Compound & Space group & Case & Theory & Result & experimental value \\
\hline
SrPd6Si4 & P-6m2 & neutral O interstitial, 33-atom cell & BEEF-vdW & density of states within about 0.4 eV of the Fermi level 0.366 states/eV per atom & - \\
Heusler NbCo2Al & Fm-3m & - & GAM & density of states within about 0.4 eV of the Fermi level 0.410 states/eV per atom; largest spin moment on one atom 1.145 μB & ordered moment = 0.67 μB (for Co) \\
Th2Pd2In & #127 & point defect Ga_{In}, 1 out of 6 & r²SCAN+SOC & density of states within about 0.4 eV of the Fermi level 0.645 states/eV per atom & - \\
Pt3Ag5 & #166 & - & DFT (r2SCAN) & density of states within about 0.4 eV of the Fermi level 0.377 states/eV per atom & - \\